DFT results

Q: What does r2SCAN+SOC give for La₃YLu₂Se₃S₃ (Cm)?
A: The V/N is 24.0 Å^3/atom.

Task: estimate the MACE-MPA-0 (machine-learned potential) result for KAg₂SbSe₄ (I-42m).
Answer: V/N 30.1 Å^3/atom

Task: estimate the LDA result for GeS₂ (I-42d) (remark: doubtful: it relaxed to a cell whose proportions differ from the given one's by over 8%).
Answer: V/N 21.9 Å^3/atom
In experiments on it, the volume is 22.88 Å³/atom (diffraction).

Task: estimate the MACE-MPA-0 (machine-learned potential) result for TiNb₂Mo₃ (Cmm2) (+2.4% biaxial strain in the (100) plane).
Answer: V/N 17.3 Å^3/atom

Q: What does WC give for YSc₂InN₄ (Cmmm) (-0.5% biaxial strain in the (001) plane)?
A: The V/N is 12.2 Å^3/atom.

Q: What does PET-MAD-S 1.6 (machine-learned potential) give for Sn₂Ge₂RuP₄ (P1)?
A: The V/N is 20.1 Å^3/atom.

Q: What does HSE06 give for ZrGaSe (P4/nmm)?
A: The V/N is 19.2 Å^3/atom.

Task: estimate the rVV10 result for Al₂SeSCl₂ (P-1).
Answer: V/N 25.1 Å^3/atom

Task: estimate the HSE06 result for TiNiCuAl (F-43m).
Answer: V/N 13.0 Å^3/atom

Q: What does LDA give for L12 ZrAl₃?
A: The V/N is 16.5 Å^3/atom.
Experimentally, ZrAl3 (I4/mmm) has a volume of 17.28 Å³/atom (diffraction).

Q: What does HSE06 give for L10 FeCo?
A: The V/N is 11.8 Å^3/atom.
When FeCo (Pm-3m) is measured, the volume is 11.66 Å³/atom (diffraction).

Q: What does rVV10 give for Sn₂Sb₂STe₄ (P-3m1)?
A: The V/N is 32.1 Å^3/atom.

Q: What does HSEsol give for Ba4CuAg7 (Fmm2)?
A: The V/N is 28.5 Å^3/atom.

Q: What does LDA give for Sc₃ZnAl₂ (P4/mmm) (+3% biaxial strain in the (110) plane)?
A: The V/N is 18.7 Å^3/atom.

Q: What does HSE06 give for NaLiO (Cmmm)?
A: The V/N is 12.5 Å^3/atom.

Q: What does vdW-DF2 give for Li2TaNb5O16 (P1)?
A: The V/N is 12.3 Å^3/atom.